At the DFT (r2SCAN) level, Nb2FeBa3O9 [P-3m1] shows an a-axis length of 5.792 Å, a unit-cell edge length c of 7.068 Å, a crystal density of 6.451 g cm⁻³ and a mean nearest-neighbour distance of 2.170 Å. According to DFT-PBEsol, Bi2SnAgTe4 [P2/m] (at 2 GPa) has an a-axis length of 7.444 Å, a cell parameter along the b axis of 4.363 Å, a unit-cell edge length c of 7.551 Å, a crystal density of 8.296 g cm⁻³ and a mean nearest-neighbour distance of 3.013 Å. At the DFT-PBEsol level, Cr6N [P-31m] shows an a-axis length of 4.485 Å, a unit-cell edge length c of 4.229 Å, a crystal density of 7.348 g cm⁻³ and a mean nearest-neighbour distance of 1.893 Å. At the DFT (r2SCAN) level, Ga4CoRuSc3 [P-6] (-0.8% biaxial strain in the (0001) plane) shows an a-axis length of 7.170 Å, a unit-cell edge length c of 3.280 Å, a crystal density of 6.524 g cm⁻³, a mean nearest-neighbour distance of 2.605 Å, a min. Sc–1NN distance of 2.631 Å and a d_max from Sc to its first coordination shell of 3.280 Å. According to hybrid DFT (HSE06), Ti5Al15La3O37 [Cc] has an a-axis length of 22.68 Å, a cell parameter along the b axis of 11.28 Å, a unit-cell edge length c of 9.816 Å, a crystal density of 4.413 g cm⁻³, a mean nearest-neighbour distance of 1.821 Å and a lattice parameter β (conventional cell) of 97.62 deg. At the DFT (r2SCAN) level, Nb4W5 [I4/mmm] (+3.6% uniaxial strain along [110]) shows an a-axis length of 9.769 Å, a unit-cell edge length c of 3.190 Å, a crystal density of 14.10 g cm⁻³, a mean nearest-neighbour distance of 2.727 Å, a min. Nb–1NN distance of 2.718 Å and a d_max from Nb to its first coordination shell of 3.370 Å. According to HSE06+D3, TiSn3SSe7 [P3m1] (-1.5% biaxial strain in the (0001) plane) has an a-axis length of 3.674 Å, a unit-cell edge length c of 25.36 Å, a crystal density of 5.538 g cm⁻³, a mean nearest-neighbour distance of 2.624 Å, a min. Se–1NN distance of 2.572 Å and a d_max from Se to its first coordination shell of 2.663 Å. At the DFT (r2SCAN) level, PtSnTiTe6 [Cm] shows an a-axis length of 15.71 Å, a cell parameter along the b axis of 4.003 Å, a unit-cell edge length c of 9.318 Å, a crystal density of 6.735 g cm⁻³, a mean nearest-neighbour distance of 2.760 Å and a lattice parameter β (conventional cell) of 108.5 deg. According to DFT (r2SCAN), Sn2Rh [Cmce] (-1% biaxial strain in the (010) plane) has an a-axis length of 12.18 Å, a cell parameter along the b axis of 6.380 Å, a unit-cell edge length c of 6.254 Å, a crystal density of 9.300 g cm⁻³, a mean nearest-neighbour distance of 2.746 Å and a min. Rh–1NN distance of 2.736 Å. Experimentally, unstrained Sn2Rh (CoGe2 type) has a density of 9.39 g/cm³ (low-temperature form). According to DFT-PBEsol, V2Sr3Se7 [I4/mmm] (at 1.5 GPa) has an a-axis length of 4.686 Å, a unit-cell edge length c of 26.07 Å, a crystal density of 5.322 g cm⁻³, a mean nearest-neighbour distance of 2.605 Å, a min. V–1NN distance of 2.369 Å and a d_max from V to its first coordination shell of 2.446 Å. According to DFT-PBEsol, HgK2Cs2Sb2 [R-3m] has an a-axis length of 6.105 Å, a unit-cell edge length c of 31.59 Å, a crystal density of 3.850 g cm⁻³ and a mean nearest-neighbour distance of 3.276 Å. At the DFT (r2SCAN) level, ordered BaZn3.5Cd0.5 [P-4m2] (-2% uniaxial strain along [110]) shows an a-axis length of 4.529 Å, a unit-cell edge length c of 11.09 Å, a crystal density of 6.172 g cm⁻³, a mean nearest-neighbour distance of 2.811 Å, a min. Ba–1NN distance of 3.423 Å and a d_max from Ba to its first coordination shell of 3.945 Å. At the DFT (r2SCAN) level, FeAl5Cd [Ama2] shows an a-axis length of 8.667 Å, a cell parameter along the b axis of 6.595 Å, a unit-cell edge length c of 7.645 Å, a crystal density of 4.608 g cm⁻³ and a mean nearest-neighbour distance of 2.498 Å. According to r2SCAN+D3(BJ), Ta3ReS6Se2 [Imm2] has an a-axis length of 3.293 Å, a cell parameter along the b axis of 24.99 Å, a unit-cell edge length c of 5.700 Å, a crystal density of 7.639 g cm⁻³, a mean nearest-neighbour distance of 2.452 Å and a min. Ta–1NN distance of 2.442 Å. At the hybrid DFT (HSE06) level, ordered In0.2Al0.8P0.2Sb0.8 [I-4] (at 1.5 GPa) shows an a-axis length of 9.540 Å, a unit-cell edge length c of 6.045 Å, a crystal density of 4.472 g cm⁻³, a mean nearest-neighbour distance of 2.530 Å, a min. Al–1NN distance of 2.390 Å and a d_max from Al to its first coordination shell of 2.649 Å. At the DFT-PBEsol level, CuNi5 [P-6m2] (-0.75% biaxial strain in the (0001) plane) shows an a-axis length of 2.435 Å, a unit-cell edge length c of 12.20 Å, a crystal density of 9.461 g cm⁻³, a mean nearest-neighbour distance of 2.435 Å, a min. Cu–1NN distance of 2.435 Å and a d_max from Cu to its first coordination shell of 2.507 Å. According to DFT-PBEsol, In3Cu2Ni6Pd [P3m1] has an a-axis length of 4.173 Å, a unit-cell edge length c of 10.49 Å, a crystal density of 9.762 g cm⁻³ and a mean nearest-neighbour distance of 2.509 Å. At the r2SCAN+D3(BJ) level, Re3W2S6Se4 [Cm] (at 4 GPa) shows an a-axis length of 15.22 Å, a cell parameter along the b axis of 3.137 Å, a unit-cell edge length c of 11.12 Å, a crystal density of 8.998 g cm⁻³, a mean nearest-neighbour distance of 2.402 Å and a min. Se–1NN distance of 2.447 Å. At the DFT-PBEsol level, CoNi3SiGe [P3m1] shows an a-axis length of 3.901 Å, a unit-cell edge length c of 4.974 Å, a crystal density of 8.505 g cm⁻³ and a mean nearest-neighbour distance of 2.320 Å. According to hybrid DFT (HSE06), ordered In0.25Al0.75Sb0.5As0.5 [R3m] (-2.25% biaxial strain in the (0001) plane) has an a-axis length of 4.152 Å, a unit-cell edge length c of 42.46 Å, a crystal density of 4.630 g cm⁻³, a mean nearest-neighbour distance of 2.542 Å, a min. Al–1NN distance of 2.463 Å and a d_max from Al to its first coordination shell of 2.663 Å. According to DFT (r2SCAN), Ga2NiRh3 [P-3m1] has an a-axis length of 4.208 Å, a unit-cell edge length c of 5.156 Å, a crystal density of 10.64 g cm⁻³ and a mean nearest-neighbour distance of 2.543 Å. At the DFT (r2SCAN) level, Ni5PdSi3 [Amm2] shows an a-axis length of 2.882 Å, a cell parameter along the b axis of 11.05 Å, a unit-cell edge length c of 6.441 Å, a crystal density of 7.842 g cm⁻³ and a mean nearest-neighbour distance of 2.307 Å. At the DFT (r2SCAN) level, AlTa5 [C2/m] (at 6 GPa) shows an a-axis length of 10.24 Å, a cell parameter along the b axis of 3.448 Å, a unit-cell edge length c of 6.119 Å, a crystal density of 14.97 g cm⁻³, a mean nearest-neighbour distance of 2.809 Å and a min. Al–1NN distance of 2.805 Å. According to DFT (r2SCAN), A15 SnV3 [Pm-3n] (-2.4% uniaxial strain along [111]) has an a-axis length of 4.933 Å, a crystal density of 7.519 g cm⁻³, a mean nearest-neighbour distance of 2.540 Å, a min. V–1NN distance of 2.468 Å, a d_max from V to its first coordination shell of 3.132 Å and an avg. transverse strain εT of 1.109 %. When unstrained SnV3 (Pm-3n) is measured, a = 4.931 Å (diffraction). According to hybrid DFT (HSE06), BaFeS2O8 [P-3m1] (-1.5% uniaxial strain along [0001]) has an a-axis length of 5.237 Å, a unit-cell edge length c of 7.332 Å, a crystal density of 3.674 g cm⁻³, a mean nearest-neighbour distance of 1.638 Å, a min. Ba–1NN distance of 2.842 Å and a d_max from Ba to its first coordination shell of 3.049 Å. According to DFT (r2SCAN), Pd12WMg3 [P4/mmm] has an a-axis length of 3.912 Å, a unit-cell edge length c of 15.84 Å, a crystal density of 10.51 g cm⁻³, a mean nearest-neighbour distance of 2.742 Å, a min. W–1NN distance of 2.712 Å and a d_max from W to its first coordination shell of 2.766 Å. According to hybrid DFT (HSE06), AlAgSiTe2Se2 [C2] (C2 order with 100% unlike pairs) has an a-axis length of 8.447 Å, a cell parameter along the b axis of 10.73 Å, a unit-cell edge length c of 5.920 Å, a crystal density of 4.873 g cm⁻³ and a mean nearest-neighbour distance of 2.440 Å. At the rev-vdW-DF2 level, Cr2PdTe6 [P-31m] (-0.5% uniaxial strain along [11-20]) shows an a-axis length of 6.731 Å, a unit-cell edge length c of 5.799 Å, a crystal density of 7.148 g cm⁻³, a mean nearest-neighbour distance of 2.684 Å, a min. Cr–1NN distance of 2.678 Å and a d_max from Cr to its first coordination shell of 2.680 Å. According to r2SCAN+D3(BJ), Ta4MoSe10 [Cm] has an a-axis length of 18.89 Å, a cell parameter along the b axis of 3.419 Å, a unit-cell edge length c of 10.19 Å, a crystal density of 8.200 g cm⁻³, a mean nearest-neighbour distance of 2.566 Å and a lattice parameter β (conventional cell) of 97.86 deg. According to DFT (r2SCAN), Ni4Ru3Al [Pmmm] (+1.5% biaxial strain in the (001) plane) has an a-axis length of 3.692 Å, a cell parameter along the b axis of 3.693 Å, a unit-cell edge length c of 7.127 Å, a crystal density of 9.653 g cm⁻³, a mean nearest-neighbour distance of 2.562 Å and a min. Al–1NN distance of 2.565 Å. According to DFT (r2SCAN), CdCu2GeSeS3 [P1] has an a-axis length of 5.463 Å, a cell parameter along the b axis of 5.486 Å, a unit-cell edge length c of 6.705 Å, a crystal density of 4.898 g cm⁻³ and a mean nearest-neighbour distance of 2.322 Å. At the DFT (r2SCAN) level, PdMo [Pmma] (+4.5% biaxial strain in the (100) plane) shows an a-axis length of 4.330 Å, a cell parameter along the b axis of 2.841 Å, a unit-cell edge length c of 5.179 Å, a crystal density of 10.55 g cm⁻³, a mean nearest-neighbour distance of 2.717 Å and a min. Pd–1NN distance of 2.748 Å.